- tetragonal ordered K2Te0.5Se0.5 (P4/mmm): DFT-PBEsol B_0 16 GPa
- PdPtSn2 (P-3m1): DFT-PBEsol B_0 133 GPa
- tetragonal MgZn2S2Se (I-4m2): PET-OMat-S (machine-learned potential) B_0 59 GPa
- cubic VFeP (F-43m): PET-OMat-S (machine-learned potential) B_0 205 GPa
- hexagonal TiNb2CN2 (P-6m2): SevenNet-0 (machine-learned potential) B_0 291 GPa
- tetragonal ordered Ge0.25Si0.75 (P-4m2), -1.6% biaxial strain in the (001) plane: DFT-PBEsol B_0 96 GPa
- tetragonal Sr4H4BrCl3 (I4mm): DFT-PBEsol B_0 42 GPa
- L12 Pd3Au (Pm-3m): PET-OMAD-S (machine-learned potential) B_0 173 GPa
- hexagonal RbSnAs (P63mc): DFT (LDA) B_0 31 GPa
- antifluorite Rb2S, at 6 GPa: DFT-PBEsol B_0 41 GPa
- hexagonal BaAgSb (P63/mmc): PET-OMAD-S (machine-learned potential) B_0 41 GPa
- cubic AlWMoNi (F-43m): DFT-r2SCAN B_0 224 GPa
- trigonal ordered Mg0.5Zn0.5Se (P3m1): DFT-PBEsol B_0 55 GPa
- B2 AuZn (Pm-3m): DFT-PBEsol B_0 143 GPa; vs experiment: bulk modulus = 131.5 GPa (single crystal, from measured elastic constants)
- tetragonal ordered InSb0.5As0.5 (P-4m2): PET-OMAD-S (machine-learned potential) B_0 45 GPa
- orthorhombic NbPt2 (Immm): PET-OMAD-S (machine-learned potential) B_0 238 GPa
- B1 SrS, +1% uniaxial strain along [001]: DFT-PBEsol B_0 52 GPa; vs experiment: unstrained SrS (Fm-3m): bulk modulus = 58 GPa
- trigonal InGaAlP3 (P3m1): PET-OMAD-S (machine-learned potential) B_0 74 GPa
- tetragonal TaRu2Al (P4/mmm): DFT-r2SCAN B_0 245 GPa
- tetragonal RuIrCuAg (P4mm): DFT-r2SCAN B_0 200 GPa
- cubic Zr3TaC4 (Pm-3m): DFT-PBEsol B_0 262 GPa
- body-centered cubic K: DFT-PBEsol B_0 4 GPa; vs experiment: bulk modulus = 3.1 GPa (293 K)
- cassiterite (SnO2), +2.25% biaxial strain in the (001) plane: DFT-PBEsol B_0 160 GPa; vs experiment: unstrained SnO2 (rutile, P42/mnm): bulk modulus = 218 GPa (K' assumed 7)
- cubic BAs (F-43m), +4.5% uniaxial strain along [111]: DFT-PBEsol B_0 119 GPa; vs experiment: unstrained BAs (cubic, F-43m): bulk modulus = 148 GPa
- tetragonal ScAg4 (I4/m): PET-OMAD-S (machine-learned potential) B_0 109 GPa
- cubic Mo3Ag (Pm-3n): PET-OMat-S (machine-learned potential) B_0 209 GPa
- cubic InB3N4 (P-43m): PET-OMAD-S (machine-learned potential) B_0 270 GPa
- tetragonal ordered In0.5Ga0.25Al0.25As (P-42m): PET-OMAD-S (machine-learned potential) B_0 59 GPa
- zinc-blende ZnSe (F-43m), +1% uniaxial strain along [111]: DFT-PBEsol B_0 64 GPa; vs experiment: unstrained ZnSe (F-43m): bulk modulus = 64.57 GPa
- tetragonal NiCu2Hg (P4/mmm): PET-OMAD-S (machine-learned potential) B_0 149 GPa
- B2 ScCu (Pm-3m): DFT-PBEsol B_0 98 GPa
- rhombohedral Ba3Al3Si2GeH3 (R3): DFT-PBEsol B_0 53 GPa